DFT results

Compound, Symmetry, System, Theory, Remark, Calculated energy band gap [eV], lab value
TaVO5, "Pmc21, No. 26", +4.5% biaxial strain in the (001) plane, DFT-HSE06, -, 2.64, -
Cu8Ge, I4/mmm, +0.5% biaxial strain in the (001) plane, DFT-PBEsol, -, 0.00, -
Ru2PtPdNi4, Pmm2, -, DFT (LDA), -, 0.00, -
ordered In0.25Al0.75Te, "P63mc, No. 186", -, B1WC, -, 1.47, -
ordered CdAl1.5Ga0.5Te4, "C2, No. 5", -, PBEsol0, -, 2.99, -
ordered PbS0.25Se0.25Te0.5, "Imma, No. 74", +1.5% shear strain between [010] and [001], DFT-HSE06, -, 0.95, -
CaTiO3 (calcium titanium oxide), "I4/m, No. 87", -, DFT-PBEsol, -, 3.58, "CaTiO3 (Pnma): band gap = 3.2 eV (powder, 295 K, UV-vis absorption)"
CoPtAl2, "P21, No. 4", -, DFT-HSE06, -, 0.00, -
wurtz-stannite CZGSe, -, -, GW (G₀W₀@r2SCAN), -, 0.62, "Cu2ZnGeSe4 (phase not stated): band gap = 1.57 eV (300 K, direct, average or recommended value)"
PS2, "C2, No. 5", on the lattice of AsS2, rev-vdW-DF2, doubtful: it relaxed to a cell whose proportions differ from the given one's by over 8%, 1.44, -
Ni3In, "P63/mmc, No. 194", at 4 GPa, DFT-HSE06, -, 0.00, "Ni3In (P63/mmc) at ambient pressure: band gap = 0 eV (a metal, no gap)"
orthorhombic beryllium silicon nitride, "Pna21, No. 33", -0.8% uniaxial strain along [010], DFT-PBEsol, -, 4.89, -